Calculated properties

formula	symmetry	case	experiment	method	remark	result
Ge3SiO8	C2	-	-	LAK	-	theoretical energy band gap 4.27 eV
Sn6Ge3Si5	P1	neutral Sn-on-Si antisite (next to 2 Si and 2 Sn), 28-atom cell, from the pure elements	-	DFT (PBE)	-	ΔEf 0.15 eV
NiB	Cmcm	-	formation enthalpy -46 kJ/mol (quoted from thermochemical reference data)	DFT (PBEsol)	-	formation enthalpy -0.29 eV atom⁻¹
SnGeSi4O12	C2	-	-	SevenNet-l3i5 (machine-learned potential)	-	compression modulus 33 GPa
LiCa3MgB3N6	R-3m, rhombohedral	-	-	r2SCAN meta-GGA	-	formation enthalpy -1.24 eV atom⁻¹
NiAs-type BiNi	P63/mmc	-	-	DFT (PBEsol)	-	density of states within about 0.2 eV of the Fermi energy 0.627 states/eV per atom; average electron speed at the Fermi level 6.264 10⁵ m/s
InGaP2	Pmc21, orthorhombic	-	-	DFT (PBE)	-	average volume per atom 23.5 Å^3/atom
GeSi3	C2/m	(100) surface, 18.9 Å film, hydrogen-capped	-	DFT (PBEsol)	-	conduction band minimum below the vacuum level 3.91 eV
corundum-type In2O3	R-3c	(0001) surface, 4.9 Å film	In2O3 (Ia-3): ionisation energy 8.15 eV	HSE06@PBE	-	IP 6.80 eV
MoW3	I4/mmm, tetragonal	substitutional niobium impurity at the molybdenum site (Nb_Mo), 12.5% Nb doping, +1% biaxial strain in the (001) plane	-	DFT (PBEsol)	-	cell parameter a 4.494 Å; c-axis length 6.266 Å; ⟨d⟩ from the doped site to its 8 NNs 2.756 Å; volume change per atom 0.361 %
Ni2GeO4	Fd-3m	-	-	DFT (PBEsol)	doubtful	magnetic moment per atom 0.00 Bohr magnetons per atom
HfTiGe2Si2	F222	(110) surface, 10.7 Å film	-	r2SCAN meta-GGA	-	surface formation energy 1.90 J/m²
SnGeO4	P2, monoclinic	-	-	r2SCAN meta-GGA	-	theoretical energy band gap 2.65 eV
15R-ZnS	R3m	(11-20) surface, 7.6 Å film	-	PET-OMAD-S (machine-learned potential)	-	surface formation energy 0.48 J/m²
Au	Im-3m	(111) surface, 5.6 Å film	Au (Fm-3m): mean surface energy 1.41 J/m² (at melting point, in vacuum, zero creep)	DFT-LDA	doubtful: it includes the strain energy of another functional's geometry	surface formation energy 1.05 J/m²
dhcp Al	-	(0001)-oriented surface, film thickness 7.0 Å	Al (phase not stated): mean surface energy 1.08 J/m² (at melting point)	EAM (force field)	-	surface formation energy 0.85 J/m²
Zr2S2SeTe	P3m1, trigonal	neutral selenium on the tellurium site (Se_Te), 24-atom supercell, elemental reference states	-	SevenNet-0 (machine-learned potential)	doubtful: it includes the strain energy of another functional's geometry	ΔEf -0.61 eV
CSi5	P-6m2	neutral Si-on-C antisite, 36-atom cell, C-rich	-	r2SCAN meta-GGA	-	ΔEf -2.04 eV
Ga3AlN4	P3m1, trigonal	neutral aluminum vacancy (V_Al), 32-atom simulation cell	-	DFT (PBE)	doubtful: the moment doesn't fit the electron count, so bands are partly filled on this k-mesh	net spin magnetization integrated over the cell 1.932 μB; maximum spin magnetic moment on a single atom 0.420 μB
VMoNi4	C2/m, monoclinic	-	-	PBE+D2	doubtful: it includes the strain energy of another functional's geometry	formation enthalpy -0.15 eV atom⁻¹
rammelsbergite (NiAs2)	-	substitutional cobalt impurity at the nickel site (Co_Ni), 1 in every 8 substituted	-	PET-OMat-S (machine-learned potential)	-	substitutional energy -0.05 eV
NbMo3As4	Pm	neutral Mo vacancy (site 3 of 3), under -1% of biaxial strain in the (001) plane (on the ordered crystal's own axes), 32-atom cell, from the pure elements	-	PW91	doubtful: it includes the strain energy of another functional's geometry	ΔEf 0.59 eV
TiSi	Cmmm, orthorhombic	(010)-oriented surface, film thickness 10.3 Å	-	r2SCAN meta-GGA	-	density of states within about 0.2 eV of the Fermi energy 0.629 states/eV per atom
SrCa3O4	C2/m, monoclinic	(010)-oriented surface, film thickness 3.4 Å	-	DFT (PBEsol)	-	IP 3.68 eV